Simulation summary

* Cu2Tl2STe3 (C2): MACE-MPA-0 (machine-learned potential) energy of formation -0.2 eV per atom
* tetragonal MgTi₂Sn (P4/mmm): PBEsol bulk modulus 98 GPa
* tetragonal MgMnGe (P4/nmm): rev-vdW-DF2 volume 16 Å³ per atom [expt.: volume 17.21 Å³/atom (diffraction)]
* trigonal HfPtS₄ (P3̄m1), -2% (0001) biaxial strain: LDA lowest optical phonon at the zone centre (negative if imaginary) 32.81 cm⁻¹
* monoclinic CsMgAuSe₂ (P2/c): r2SCAN+D3(BJ)+SOC volume 29 Å³ per atom
* tetragonal Rb₂PdF₅ (P4/mmm), -1.2% (100) biaxial strain: r2SCAN density of states within about 0.2 eV of the Fermi level 0.064 states/eV per atom, energy relative to the unstrained cell 1.542 meV/atom, mean in-plane stress, positive in tension -1.098 GPa
* tetragonal La₄Sc (I4/m): r2SCAN+SOC theoretical band gap 0.0 eV
* rhombohedral In₂Ga₂NAs₃ (R3m): r2SCAN density 5.579 g/cm³, mean distance to the nearest neighbour 2.365 Å, lattice constant a 3.981 Å, lattice constant c 39.54 Å, mean distance from the N site to its 4 nearest neighbours 2.296 Å
* tetragonal V₄CrFe (P4/mmm), +2% (001) biaxial strain: r2SCAN lowest optical phonon at the zone centre (negative if imaginary) 101.4 cm⁻¹
* orthorhombic MnBi₂ (Pnnm): r2SCAN (remark: not the ground state) net moment 1.1 μB per atom
* HfTi5N6 (P-6m2): PET-MAD-S 1.6 (machine-learned potential) shear modulus (Hill average) 187.3 GPa, Young's modulus (Hill average) 451.2 GPa, elastic constant C11 534.9 GPa, elastic constant C12 124.0 GPa, elastic constant C13 90.86 GPa, elastic constant C33 608.6 GPa
* trigonal Cu₂AgSn₂ (P3̄m1): r2SCAN volume 19 Å³ per atom
* orthorhombic YAlO₃ (Pnma), -0.8% (001) biaxial strain: mBEEF volume 10 Å³ per atom [expt.: unstrained YAlO3 (P63/mmc): volume 12.34 Å³/atom (diffraction)]
* Sr2SbH (P4/nmm): WC mean electron mass 0.52 electron masses
* monoclinic CaPb₂MoO₆ (C2/m): HSE06 (remark: without LO-TO splitting) top optical phonon 796 cm⁻¹
* HfZn3 (Pm-3m): HSE06 (remark: doubtful: it includes the strain energy of another functional's geometry) energy of formation -0.2 eV per atom
* luzonite-type InGa₃P₄: PBEsol0 theoretical band gap 2.7 eV
* tetragonal Sr₂Mg₂SiGe (P4mm), uniaxial [110] strain of -1.5%: HSE06 energy relative to the unstrained cell 1.539 meV/atom, uniaxial stress, positive in tension -1.285 GPa
* cubic Sr₂CdTeO₆ (Fm3̄m): MACE-MPA-0 (machine-learned potential) energy of formation -2.1 eV per atom
* trigonal TeP₂O₆F₂ (P3̄), +1% (0001) biaxial strain: r2SCAN+D3(BJ) lowest optical phonon at the zone centre (negative if imaginary) 16.30 cm⁻¹
* rhombohedral Ce₂TeH₄ (R3̄m): r2SCAN volume 16 Å³ per atom
* monoclinic ZnHg₃Se₂STe (Pm): r2SCAN density 7.248 g/cm³, mean distance to the nearest neighbour 2.545 Å, lattice constant a 7.014 Å, lattice constant b 4.271 Å, lattice constant c 7.532 Å, β of the conventional cell 90.63 °
* cubic ZrOsIrAl (F4̄3m): PBEsol lowest optical phonon at the zone centre (negative if imaginary) 172.0 cm⁻¹, mean lattice thermal conductivity at 300 K 16.82 W/(m K), mean lattice thermal conductivity at 300 K with a single isotope of each element 17.37 W/(m K)
* trigonal BaTa₂F₆ (P3̄1m): PBEsol energy of formation -2.7 eV per atom